At the MS2 level, C2HfN2Nb2Ti in P3m1, trigonal shows an electronic density of states near the Fermi level (within about 0.2 eV) of 0.222 states/eV per atom.
At the DFT (PBEsol) level, cubic Ag2O in Pn-3m (-0.75% uniaxial strain along [110]) shows a frequency of the lowest Γ-point optical mode (negative values denote imaginary frequencies) of 43.27 cm⁻¹.
According to PBE0, GeO4Sn in P2_1, monoclinic has a calculated min. direct gap of 4.770 eV.
According to DFT (LDA), HfPbGeSiO8 in P-1 has a conduction-band effective mass of 0.36 mₑ.
At the DFT (PBE) level, cubic BiLi3 ((001) biaxial strain, ε∥ = +2.4%, ε⊥ = 0) shows a hole effective mass (harmonic mean over directions) of 0.218 mₑ, a total energy per atom referenced to zero strain of 4.095 meV atom⁻¹ and an average in-plane stress (σxx + σyy)/2 (tensile > 0) of 1.326 GPa.
At the DFT (LDA) level, MoN2Ti in P6_3/mmc, hexagonal ((0001)-plane biaxial strain: -1%) shows a lattice constant a of 2.789 Å, a lattice constant c of 11.04 Å, a ρ_calc of 7.670 g/cm³, a mean nearest-neighbour (NN) spacing of 2.115 Å, a shortest Ti–X distance (X in the first shell) of 2.132 Å and a distance from Ti to its farthest first-shell neighbor of 2.132 Å.
At the DFT (r2SCAN) level, Cd2Mg3S3Se3Zn in Cm, monoclinic (under uniaxial strain of -1.5% in the [010] direction) shows a lattice constant a of 7.178 Å, a b-axis lattice constant of 12.18 Å, a lattice constant c of 7.158 Å, a ρ_calc of 3.932 g/cm³, a mean nearest-neighbour (NN) spacing of 2.455 Å and a shortest S–X distance (X in the first shell) of 2.358 Å.
According to DFT (PBEsol), PtSn4 in P4/nbm (on the lattice of PtPb4) has a calculated electronic band gap of 0.00 eV. Measurements on unstrained PtSn4 (orthorhombic PtSn4 type, Ccce) find a band gap of 0 eV (metallic, no gap).
According to GFN1-xTB (tight binding), SnSi4C5 in P3m1 (+2.25% shear strain between [1-100] and [11-20]) has a hole effective mass (harmonic mean over directions) of 1.179 mₑ, a total energy per atom referenced to zero strain of 2.531 meV atom⁻¹ and a shearing stress (τ) of 3.092 GPa.
According to DFT (PBE), C5GeSi4 in I-4, tetragonal (with the lattice vectors of SnSi4C5) (remark: doubtful) has a conduction-band effective mass of 0.30 mₑ.
At the MACE-MPA-0 (machine-learned potential) level, Al3Co in R-3m, rhombohedral (remark: without LO-TO splitting) shows a maximum zone-center phonon frequency (no LO-TO splitting) of 274 cm⁻¹.
At the GFN1-xTB (tight binding) level, SiSn in Pmma, orthorhombic shows a frequency of the lowest Γ-point optical mode (negative values denote imaginary frequencies) of 20.12 cm⁻¹.
At the PET-MAD-S 1.6 (machine-learned potential) level, CN3Nb4 in C2/m, monoclinic (ordered, space group P-3m1) shows a volume per atom of 10.9 Å^3/atom.
At the PET-OMat-S (machine-learned potential) level, Co4Mn5Pd in P4/mmm, tetragonal shows a volume per atom of 12.3 Å^3/atom.
According to DFT (r2SCAN), BaCaO6Sn2 in P4/mmm, tetragonal (remark: doubtful: it includes the strain energy of another functional's geometry) has an E_f of -2.44 eV atom⁻¹.
According to rigid-ion Morse (force field), low cristobalite (O2Si) has a volume per atom of 13.3 Å^3/atom. Experiment gives it a volume of 14.40 Å³/atom (338 K, diffraction).
According to DFT (PBE), MgGeN2 in R3m (remark: without LO-TO splitting) has a maximum zone-center phonon frequency (no LO-TO splitting) of 794 cm⁻¹.
At the PET-MAD-S 1.6 (machine-learned potential) level, InGa4Al3Sb8 in R3m (-1.2% biaxial strain in the (10-10) plane) shows a volume per atom of 29.4 Å^3/atom.
At the DFT (PBEsol) level, Ge2Nb in I4/mmm, tetragonal (at 3 GPa) shows a frequency of the lowest Γ-point optical mode (negative values denote imaginary frequencies) of 172.4 cm⁻¹.
At the DFT (r2SCAN) level, Au5Sn in R32, rhombohedral ((0001) biaxial strain, ε∥ = +1.5%, ε⊥ = 0) (remark: doubtful: the k-mesh, or the interpolation on it, may be too coarse) shows a total energy per atom referenced to zero strain of 6.822 meV atom⁻¹ and an average in-plane stress (σxx + σyy)/2 (tensile > 0) of 3.734 GPa.
According to DFT (PBEsol), Bi2O2Se in I4/mmm has a G_VRH of 34.72 GPa, a modulus of elasticity (Hill average) of 91.98 GPa, a C11 of 164.3 GPa, a C12 of 78.65 GPa and a C13 of 47.75 GPa. Measurements on it find a Young's modulus of 59.9 GPa.
According to DFT (PBE), Mn3Ni20P6 in Fm-3m, cubic has a largest local spin magnetic moment μ_spin of 3.980 μ_B.
At the DFT (PBE) level, a two-dimensional crystal of CaO4Sn3 (ε_biax = +3% in plane) shows a mean normal membrane stress (tension positive) of 1.393 N/m.
According to SevenNet-0 (machine-learned potential), BaO6PbZr2 in Pmm2, orthorhombic (at 2.5 GPa) has a volume per atom of 15.1 Å^3/atom.
According to PET-OMat-S (machine-learned potential), As2Ga3InSb2 in Pm, monoclinic ((001)-plane biaxial strain: -2%) has a total energy per atom referenced to zero strain of 7.314 meV atom⁻¹ and an average in-plane stress (σxx + σyy)/2 (tensile > 0) of -2.077 GPa.
According to rev-vdW-DF2, Ge2Lu2O5 in P-3m1, trigonal has a conduction-band effective mass of 0.37 mₑ.
According to PBE0, Al3N6Sc2Y in C2/m, monoclinic ((001)-plane biaxial strain: +2%) has a calculated min. direct gap of 3.707 eV.
At the PET-OMat-S (machine-learned potential) level, GeO8Si3 in C2/m, monoclinic ((001)-plane biaxial strain: +2.4%) shows a total energy per atom referenced to zero strain of 15.21 meV atom⁻¹ and an average in-plane stress (σxx + σyy)/2 (tensile > 0) of 11.89 GPa.
At the HSEsol level, 1T-CrSe2 shows a largest local spin magnetic moment μ_spin of 2.923 μ_B.
According to DFT (PBE), HfSe4V in C2/m, monoclinic has an electronic density of states near the Fermi level (within about 0.2 eV) of 0.454 states/eV per atom, a spin polarization P close to the Fermi level of 71.88 % and a largest local spin magnetic moment μ_spin of 1.548 μ_B.
According to revTPSS, CNRuW in P6_3mc, hexagonal (remark: doubtful: it includes the strain energy of another functional's geometry) has an E_f of 0.27 eV atom⁻¹.
At the DFT (PBEsol) level, InPrPt4 in F-43m, cubic ((001)-plane biaxial strain: +0.5%) shows a volume per atom of 18.2 Å^3/atom.